DFT results

- Mg₄NiCu (space group I422): DFT (LDA) formation enthalpy -0.14 eV per atom
- Ca₂IrGaN (space group P4/mmm): DFT-r2SCAN mean atomic volume 19.1 Å³ per atom
- NiCuAl (space group Imma): DFT-r2SCAN lowest q = 0 optical phonon frequency ν_opt (minus sign if imaginary) -105.4 1/cm
- Ru₂AlCu (space group R3̄m), lattice parameters set to Ru₂NiCu values: r2SCAN+rVV10 (remark: doubtful) D(E) averaged from about 0.2 eV below to about 0.2 eV above E_F 0.842 states/eV per atom
- AlN (space group P4₂/mnm), (110) biaxial strain, ε = +2%: DFT-PBEsol lowest q = 0 optical phonon frequency ν_opt (minus sign if imaginary) 148.9 1/cm, orientation-averaged phonon thermal conductivity at room temperature 186.3 W m-1 K-1, in-plane (⊥ c) lattice thermal conductivity at room temperature 161.5 W m-1 K-1, lattice thermal conductivity in the c direction at room temperature 235.8 W m-1 K-1, orientation-averaged phonon thermal conductivity at room temperature for isotopically pure material 186.4 W m-1 K-1; vs measured: unstrained AlN (P63mc): thermal conductivity = 170 W/(m K) (manufacturer's data), thermal conductivity = 180 W/(m K) (substrate ceramic); unstrained AlN (wurtzite, P63mc): thermal conductivity = 260 W/(m K)
- FrBrCl (space group C2/m), at 1 GPa: DD-r2SCANH calculated minimum vertical band gap 4.375 eV
- AlSiS (space group R3̄m), biaxially strained by +1.5% in the (0001) plane, cell otherwise fixed: r2SCAN+D3(BJ) strain energy 5.017 meV/atom, mean in-plane normal stress in the tension-positive convention 2.491 GPa
- W₂AgCuAl₈ (space group P312): DFT (LDA) D(E) averaged from about 0.4 eV below to about 0.4 eV above E_F 0.488 states/eV per atom
- CdBiP (space group I212121): DFT-r2SCAN D_calc 7.050 g/cm^3, average distance from each atom to its closest neighbor 2.623 Å, a 4.920 Å, b lattice parameter 7.458 Å, unit cell dimension c 9.049 Å, average distance from the Bi site to its 2 nearest neighbors 2.644 Å
- ScSeO₃Cl (space group P2₁/m): HSE06+BSE electron–hole binding energy of the lowest direct excitonic state 1.189 eV, spectral position of the lowest-energy bright exciton 4.599 eV, refractive index n at 589 nm with electron-hole interaction 2.043
- La2O2Se (space group P-3m1), at 1 GPa: DFT-HSE06 calculated E_g 3.40 eV
- β-InSe (space group P6₃/mmc), uniaxial strain ∥ [112̄0]: -0.5%: RS-DDH calculated E_g 1.31 eV; vs measured: InSe (P63/mmc): band gap = 1.34 eV (as the energy of the lowest free exciton, at 17 K, by optical absorption, on a single crystal)
- Cd₂Hg₃Te₅ (space group R3m): PBEsol+D3(BJ) calculated E_g 0.00 eV
- HfZr₄Zn (space group P4/mmm): DFT-PBEsol lowest q = 0 optical phonon frequency ν_opt (minus sign if imaginary) 51.77 1/cm, phonon resistivity ρ_ph perpendicular to c at room temperature 53.57 micro-ohm cm, c-axis ρ_e-ph at room temperature 121.9 micro-ohm cm, electron-phonon mass enhancement parameter λ 0.868, electron MFP at room temperature 1.949 nm
- Sn₃SiGe₄ (space group Amm2), (100) biaxial strain, ε = +0.5%: DFT-r2SCAN lowest q = 0 optical phonon frequency ν_opt (minus sign if imaginary) 46.21 1/cm
- Rb₃CuI₂ (space group Immm), (001) biaxial strain, ε = +1%: MACE-MPA-0 (machine-learned potential) lowest q = 0 optical phonon frequency ν_opt (minus sign if imaginary) 29.67 1/cm